According to r²SCAN, WNi5PtCu5 (Cm) (at 2.5 GPa) has an a-axis length of 10.99 Å, a unit-cell parameter b of 3.652 Å, a c-axis lattice parameter of 6.938 Å, a theoretical density of 11.81 g/cm^3, a nearest-neighbor distance averaged over all atoms of 2.473 Å and a shortest Pt nearest-neighbour distance of 2.548 Å.
According to LDA, ZrMn4In (F-43m) (spins tetrahedral) has a calculated band gap of 0.00 eV.
According to MACE-MPA-0 (machine-learned potential), Ba2HgAsBi (Cmc21) has a GH of 14.02 GPa, an E_Hill of 35.80 GPa, a Poisson's ratio (Voigt–Reuss–Hill average) of 0.277, a longitudinal sound velocity vl (polycrystalline) of 2.587 km s⁻¹, a vt (polycrystal) of 1.438 km s⁻¹ and an elastic-constant Debye temperature TD of 142.8 K.
According to SevenNet-l3i5 (machine-learned potential), Al2B3P4As (R3m) (-2% biaxial strain in the (0001) plane) has an elastic strain energy of 7.399 meV per atom and a mean in-plane stress (negative in compression) of -4.064 GPa.
At the HSE06+D3 level, SiCl3 (R-3) (at 0.5 GPa) shows an a-axis length of 6.232 Å, a c-axis lattice parameter of 20.78 Å, a theoretical density of 1.917 g/cm^3, a nearest-neighbor distance averaged over all atoms of 2.025 Å, a shortest Cl nearest-neighbour distance of 2.025 Å and a first-shell Cl bond distance (max.) of 2.025 Å.
At the GGA-PBEsol level, MgPb2SnS4 (C2/m) (remark: doubtful) shows an ε(0) of 74.2.
At the AK13 level, thiophosphoryl fluoride (Pmn21) (at 8 GPa) shows a CBM effective mass of 2.93 m_e.
According to r²SCAN, MgTaRuAu (F-43m) has a theoretical density of 12.80 g/cm^3, a nearest-neighbor distance averaged over all atoms of 2.768 Å, an a-axis length of 6.393 Å and a ⟨d⟩ from the Au site to its 8 NNs of 2.768 Å.
At the DSH level, K2CaPbI6 (Fm-3m) shows a calculated direct band gap of 4.795 eV and an optical transition energy (median) of 7.550 eV.
At the r2SCAN+D3(BJ) level, TaSe5 (Cmcm) (-0.5% biaxial strain in the (100) plane) shows a mean atomic volume of 24.5 Å^3/atom.
At the r²SCAN level, Co2AgCu2In (P3m1) shows a density of states within about 0.2 eV of the Fermi energy of 0.819 states/eV per atom, a spin polarisation near the Fermi level of -60.40 % and a maximum atom-resolved spin moment of 1.546 μB.
According to MS-PBEl, Co3CuAl4 (Pmmm) (remark: doubtful: it includes the strain energy of another functional's geometry) has an E_form of -0.55 eV per atom.
At the TM level, Pt3Ag5 (Cmmm) (+4.5% shear strain between [100] and [010]) shows a density of states within about 0.2 eV of the Fermi energy of 0.460 states/eV per atom.
According to r²SCAN, CN (F-43m) has a density of states within about 0.2 eV of the Fermi energy of 0.584 states/eV per atom, a mean carrier speed at the Fermi energy of 6.156 10⁵ m/s and an E − E(Pnnm) of 2084 meV per atom.
At the HSE level, PbHSeBr (P63mc) shows a calculated band gap of 3.28 eV.
At the HSE level, Ba3Sc4O9 (R-3) (-3% biaxial strain in the (0001) plane) shows a calculated band gap of 5.01 eV.
According to GGA-PBEsol, Fe2CoNi5 (Pmmm) (+1.2% uniaxial strain along [001]) has a first-shell Co bond distance (max.) of 2.479 Å and a ⟨ε⊥⟩ of -0.422 %.
At the GGA-PBEsol level, Sc3YN2 (P63/mmc) (+2.4% biaxial strain in the (0001) plane, other dimensions held) shows a density of states within about 0.4 eV of the Fermi energy of 0.760 states/eV per atom, an elastic strain energy of 15.93 meV per atom and a mean in-plane stress (negative in compression) of 6.210 GPa.
According to LAK, ordered Ta0.625Nb0.375 (P4/mmm) has a density of states within about 0.2 eV of the Fermi energy of 1.357 states/eV per atom.
According to GGA-PBEsol, Fe3GeO4 (I-42m) (remark: not the ground state) has a density of states within about 0.2 eV of the Fermi energy of 0.703 states/eV per atom, a spin polarisation near the Fermi level of -99.54 % and a maximum atom-resolved spin moment of 3.389 μB.
At the HSE level, BeGa2Te4 (I-4) (+1% biaxial strain in the (001) plane) shows a strain perpendicular to the (001) plane of -0.801 %.
At the PBEsol+SOC level, Fe7Mn (Pmmm) shows a density of states within about 0.2 eV of the Fermi energy of 1.179 states/eV per atom, a maximum atom-resolved spin moment of 2.314 μB and a maximum absolute site-resolved orbital moment m_orb of 0.055 μB.
In experiments on In2O3 (R-3c), the volume is 12.61 Å³/atom (diffraction). At the r2SCAN+rVV10 level, In2O3 (Cmc21) shows a mean atomic volume of 18.6 Å^3/atom.
At the GGA-PBEsol level, Ir7Ni2 (P-31m) (remark: without LO-TO splitting) shows an ω_max(Γ) of 230 cm-1.
At the HSE level, Dy2BiO2 (I4/mmm) (at 10 GPa) shows a net spin moment of 2.04 μ_B/atom.
At the TM level, Au3Cu3Sn2 (Pmmm) shows a density of states within about 0.2 eV of the Fermi energy of 0.325 states/eV per atom.
At the PET-MAD-S 1.6 (machine-learned potential) level, In2BP2As (Cm) shows a GH of 42.94 GPa, an E_Hill of 109.2 GPa, a Poisson's ratio (Voigt–Reuss–Hill average) of 0.272, a Vickers hardness (empirical model) of 6.485 GPa, a longitudinal sound velocity vl (polycrystalline) of 5.237 km s⁻¹ and a vt (polycrystal) of 2.932 km s⁻¹.
According to PET-OMat-S+D3(BJ) (machine-learned potential), CH4N2Se (Pmc21) (+1.8% shear strain between [100] and [001]) has an elastic strain energy of 0.025 meV per atom and a shear stress of 0.030 GPa.
At the HSE level, CsRbMnCl4Br2 (I-4m2) (on the lattice of CsKMnCl4Br2) shows a maximum atom-resolved spin moment of 3.396 μB.
At the HSE level, BaCu3Si (P4/nmm) shows a density of states within about 0.2 eV of the Fermi energy of 0.438 states/eV per atom.
At the HSE06+D3(BJ) level, C2CdN2Se2 (P21/c) shows a calculated band gap of 3.68 eV.
At the HSE level, La4GeSi3 (Pmm2) (+0.75% biaxial strain in the (001) plane) shows a calculated band gap of 0.00 eV.